formula & space group & system & expt. & functional & remark & result \\
\hline
Ta2NbN3 & P-62c, #190 & Ta(Nb)× defect, 36-atom cell & - & PBEsol & - & average outward relaxation of the first-neighbor shell around the defect -0.010 Å; largest displacement magnitude among host-lattice atoms 0.010 Å \\
SrPt2 & Fd-3m, #227 & Au(Pt) defect, 1 in 16 & - & PBEsol & - & D(E) averaged from about 0.4 eV below to about 0.4 eV above EF 0.566 states/eV per atom \\
Lu & P63/mmc & (0001) surface, 13.7 Å film & - & PBE+SOC & - & D(E) averaged from about 0.2 eV below to about 0.2 eV above EF 2.208 states/eV per atom \\
Fe3Co2Ni (100) & Cmmm, #65 & 3.8 Å film & - & MEAM (force field) & - & surface energy σ 2.15 J m-2 \\
ordered SiAs0.5P0.5 & Cm, #8 & ultrathin sheet, 1 layer & - & PBE+D3(BJ) & - & average distance from each atom to its closest neighbor 2.304 Å; thickness d from the bottommost to the topmost atom 4.776 Å; unit-cell parameter a 3.589 Å; unit-cell edge length b 20.71 Å \\
GaAl2As3 (11-20) & P3m1, #156 & 4.0 Å film & - & r2SCAN & - & theoretical minimum vertical band gap 2.322 eV \\
BiSbSeTe2 & R3m, #160 & ultrathin sheet, 2 layers & - & LDA & doubtful & electron affinity (EA) 4.74 eV \\
Zr2Pt2Si3Ge & Pm, #6 & - & - & PBE & - & average distance from Si to its 10 nearest neighbors 2.751 Å; average distance from Ge to its 10 nearest neighbors 2.800 Å \\
In2SiGeO7 & Imma & - & - & PBE+D3(BJ) & doubtful: it includes the strain energy of another functional's geometry & ΔHf -1.97 eV per atom \\
Mg2SiGeO6 & Cm, #8 & V(Mg)× defect (6-fold site), 30-atom cell, from the pure elements & - & revTPSS & doubtful: it includes the strain energy of another functional's geometry & formation energy 8.24 eV \\
MoReS4 & Pmma, #51 & - & - & PBE+D3(BJ) & - & ΔHf -0.71 eV per atom \\
PdCoNi5AgIn4 & Pmm2, #25 & - & - & r2SCAN & - & net magnetic moment μ 0.23 μ_B/atom \\
NiSO & R3m, #160 & ultrathin sheet, 1 layer & - & rSCAN & - & theoretical E_gap 0.55 eV \\
Hf3ZrCN3 & Pmm2, #25 & B(i)× defect, 32-atom cell & - & PBEsol & - & largest displacement magnitude among host-lattice atoms 1.485 Å \\
ordered Ge0.5Si0.5O2 & C222_1, #20 & - & - & PBE & - & V/N 15.3 Å³/atom \\
B4NP3 & Pmm2, #25 & Li(i)× defect, 32-atom cell & - & PBEsol & doubtful & M_tot per cell 0.004 Bohr magnetons; largest on-site spin moment 0.000 Bohr magnetons \\
CrMoCN & P3m1 & (11-20) surface, 4.2 Å film & - & PBE & doubtful & average distance from each atom to its closest neighbor 1.958 Å; film thickness t from the outermost nuclear positions 2.761 Å; shortest nearest-neighbor distance 1.877 Å \\
Ni2B & I4/mcm, #140 & Co(Ni) defect, 25% Co & - & PBEsol & - & D(E) averaged from about 0.4 eV below to about 0.4 eV above EF 0.780 states/eV per atom; near-EF spin polarization -14.93 %; M_tot per cell 0.689 Bohr magnetons; largest on-site spin moment 0.538 Bohr magnetons \\
VWSi4 (010) & Cmmm, #65 & 11.7 Å film & - & PBEsol & - & D(E) averaged from about 0.2 eV below to about 0.2 eV above EF 0.599 states/eV per atom \\
chalcopyrite CuGaS2 & I-42d, #122 & - & volume 18.75 Å³/atom (diffraction) & r2SCAN & - & V/N 18.6 Å³/atom \\
SnSSe & Pmn2_1, #31 & - & SnSSe (alloy, P-3m1): band gap 1.59 eV (nanostructure, diffuse reflectance) & HSE06 & - & theoretical E_gap 1.26 eV \\
Pt & - & - & volume 15.09 Å³/atom (diffraction) & PBEsol & - & V/N 15.0 Å³/atom \\
SiC & R-3m, #166 & - & SiC (cubic, beta, F-43m): formation enthalpy -65.3 kJ/mol (298.15 K) & MACE-MPA-0 (machine-learned potential) & - & ΔHf 0.11 eV per atom \\
TiNbSi4 (110) & F222, #22 & 8.3 Å film & - & PBE & - & D(E) averaged from about 0.2 eV below to about 0.2 eV above EF 0.518 states/eV per atom \\
ordered Sc0.75Al0.25N (11-20) & R-3m, #166 & 7.7 Å film & - & r2SCAN & - & electron affinity (EA) 2.87 eV \\
ordered Ga0.375Al0.625As & P3m1, #156 & O(i)× defect, 48-atom cell & - & PBE & - & largest displacement magnitude among host-lattice atoms 0.592 Å \\
ordered NbSe1.75Te0.25 & P3m1, #156 & - & - & PBE+D3(BJ) & doubtful & D(E) averaged from about 0.4 eV below to about 0.4 eV above EF 0.736 states/eV per atom \\
AgO & P4_2/mmc, #131 & - & - & PBE & - & D(E) averaged from about 0.2 eV below to about 0.2 eV above EF 0.440 states/eV per atom; avg. Fermi velocity vF 3.570 10⁵ m/s \\
YNbSi4 & Amm2 & - & - & PBE & - & unit-cell parameter a 3.667 Å; unit-cell edge length b 3.669 Å; cell length c 15.40 Å \\
TiGeO4 (001) & P2_1/c, #14 & 4.9 Å film & - & HSE06 & - & ionization energy 8.27 eV \\
orthorhombic GeS & Pnma, #62 & ultrathin sheet, 3 layers & - & rev-vdW-DF2 & - & cleavage energy 0.54 J m-2 \\
Nb4Co4Sn3Pb & P-43m, #215 & Bi(Sn) defect, 1 in 6 & - & PBEsol & - & substitutional energy 1.35 eV \\